We ran DFT-PBEsol on Ag2PbAsI in #156 (+1.5% biaxial strain parallel to (0001)) (remark: without LO-TO splitting) and found that its ω_max(Γ) is 193 cm^-1.
We ran HSE06@PBE on CaSrZr2O6 in P4/mmm and found that its theoretical minimum direct band gap is 5.621 eV.
We ran DFT-PBE on IrAl in #194 and found that its volumetric mass density is 11.39 g cm⁻³, its average nearest-neighbour interatomic distance is 2.519 Å, its a-axis lattice constant is 3.531 Å, its unit-cell parameter c is 5.917 Å and its ⟨d⟩ from the Al site to its 6 NNs is 2.519 Å. In experiments on IrAl (Pm-3m), the density is 13.709 g/cm³ (X-ray).
We ran DFT-PBE on HfTa2C2Si in P3m1 and found that its density of states within about 0.2 eV of the Fermi energy is 0.414 states/eV per atom.
When chalcopyrite CuGaSe2 in I-42d (-0.5% uniaxial strain along [001]) is calculated with PBEsol+D3(BJ), the E(ε) − E(0) is 0.084 meV atom⁻¹ and the applied uniaxial stress (σ > 0 for tension) is -0.250 GPa.
When Pb2TiTaO6 in #123 (+1% axial strain in the [100] direction) is calculated with TPSS, the density of states within about 0.2 eV of the Fermi energy is 0.289 states/eV per atom and the spin polarization P close to the Fermi level is 24.95 %.
When S in #152 is calculated with GW (G₀W₀@PBE), the theoretical minimum direct band gap is 3.437 eV.
When TiN (+5.4% [110]/[001] shear strain) is calculated with PET-OMAD-S (machine-learned potential) (remark: without LO-TO splitting), the ω_max(Γ) is 539 cm^-1.
We ran DFT-PBE on Te4Se5 in #1 (22% unlike-species pairs, P1 ordering) (remark: doubtful: it includes the strain energy of another functional's geometry) and found that its total energy minus that of the P1 configuration in which 89% of pairs are unlike is 33.29 meV atom⁻¹.
When Ti2NbVN4 in #47 (-2% biaxial strain parallel to (001)) is calculated with DFT-r2SCAN, the density of states within about 0.2 eV of the Fermi energy is 0.544 states/eV per atom and the average in-plane stress (σ_xx + σ_yy)/2 (tensile > 0) is -12.16 GPa.
When Sn2PtS4Se2 in P-3m1 is calculated with r2SCAN+rVV10, the CBM effective mass is 0.35 m_0.
When Sc2GaBN4 in #44 is calculated with DFT-PBEsol, the volumetric mass density is 4.648 g cm⁻³, the average nearest-neighbour interatomic distance is 1.813 Å, the a-axis lattice constant is 4.484 Å, the b lattice parameter is 4.501 Å, the unit-cell parameter c is 16.04 Å and the ⟨d⟩ from the B site to its 6 NNs is 2.023 Å.
We ran DFT-PBE on Ti3Cr2Al2C3 in #166 and found that its theoretical E_g sampled on the k-grid (possibly larger than the full-zone gap, set to 0 when less than 0.1 eV) is 0.00 eV.
We ran DFT-r2SCAN on CoMn3O7 in R-3 and found that its magnetic moment per atom is 0.55 μB/atom.
We ran DFT-PBE on W3ReS6Se2 in #156 and found that its density of states within about 0.4 eV of the Fermi energy is 0.207 states/eV per atom.
We ran PBE0@PBE on InS in #187 (in the unit cell of InSe) and found that its theoretical minimum direct band gap is 1.705 eV. When unstrained InS (orthorhombic, Pnnm) is measured, the smallest direct gap is 2.58 eV (single crystal, 10 K, optical absorption).
When calcite-type FeBO3 is calculated with DFT-PBEsol (remark: not the ground state), the density of states within about 0.2 eV of the Fermi energy is 0.750 states/eV per atom, the spin polarization P close to the Fermi level is -40.83 % and the maximum atom-resolved spin moment is 3.855 Bohr magnetons. Measurements on it find an ordered moment of 4.7 μB (for Fe, at 77 K).
We ran PET-OMAD-S (machine-learned potential) on Mg6HgTe7 in #160 and found that its elastic stiffness coefficient c44 is 8.05 GPa, its isotropic Poisson ratio (VRH) is 0.394, its speed of sound (longitudinal, polycrystalline) is 3.455 km/s, its v_t (polycrystal) is 1.446 km/s and its Θ_D (elastic) is 151.1 K.
When SnSi4C in #8 is calculated with MACE-MPA-0 (machine-learned potential), the lowest zone-center optical phonon frequency (negative if imaginary) is 51.99 cm^-1.
When GeBi2S2Te2 in Cm (at 4 GPa) is calculated with DFT-r2SCAN (remark: doubtful: the result may have an error that comes from the set-up or the analysis), the mean radius of the first coordination shell around the bismuth site is 2.923 Å.
We ran GW (G₀W₀@PBE) on cubic Na3Sb and found that its theoretical electronic band gap is 1.11 eV. In experiments on Na3Sb (hexagonal, Na3As type, P63/mmc), the band gap is 1.1 eV (n-type).
We ran DFT-PBEsol on HfTiN2 in #123 and found that its density of states within about 0.4 eV of the Fermi energy is 0.377 states/eV per atom.
We ran DFT-PBE on NiFe in R-3m and found that its ΔE_f is 0.00 eV per atom.
When a 2D sheet of SbAsSeTe2 (in the unit cell of SbScSeTe2) is calculated with DFT-HSE06, the theoretical electronic band gap is 0.96 eV.